First-principles data

When WMo3Te8 [Pm] (-2% biaxial strain in the (001) plane) is calculated with PBE+D3(BJ), the V/N is 23.9 Å^3/atom.

We ran GFN1-xTB (tight binding) on NbW2MoSe8 [Pmm2] and found that its V/N is 18.7 Å^3/atom.

Experiment gives TiTe (P63/mmc) a volume of 20.34 Å³/atom (diffraction). We ran LDA on NiAs-type TiTe [P63/mmc] and found that its V/N is 20.2 Å^3/atom.

In experiments on LiTaO3 (R3c), the volume is 10.56 Å³/atom (diffraction). We ran PET-MAD-S 1.6 (machine-learned potential) on ferroelectric LiTaO₃ [R3c] and found that its V/N is 10.5 Å^3/atom.

We ran MACE-MPA-0+D3(BJ) (machine-learned potential) on trigonal CdHgTe₂ [P3m1] (at 2 GPa) and found that its V/N is 33.6 Å^3/atom.

We ran revPBE+D3(BJ) on CuO4I [I-42m] and found that its V/N is 14.6 Å^3/atom.

When cubic Ba₂ZrSnO₆ [Fm3̄m] is calculated with PET-OMat-S (machine-learned potential), the V/N is 14.9 Å^3/atom.

As measured, unstrained Na2PtO2 (Immm) has a volume of 13.71 Å³/atom (diffraction). When orthorhombic Na₂PtO₂ [Immm] (uniaxial strain ε = +0.5% along [001]) is calculated with PBE, the V/N is 14.2 Å^3/atom.

When unstrained Ta3AlC2 (P63/mmc) is measured, the volume is 13.18 Å³/atom (293 K, diffraction). When Ta3AlC2 [P63/mmc] (+1% uniaxial strain along [1-100]) is calculated with PBE, the V/N is 13.5 Å^3/atom.

When TaMoN2 [P-3m1] is calculated with PBEsol, the V/N is 10.2 Å^3/atom.

When monoclinic AlB₃P₄ [C2/m] is calculated with PBE+D3(BJ), the V/N is 15.5 Å^3/atom.

We ran PBEsol on SnGeSi4N8 [Pm] (+1.5% uniaxial strain along [001]) and found that its V/N is 11.7 Å^3/atom.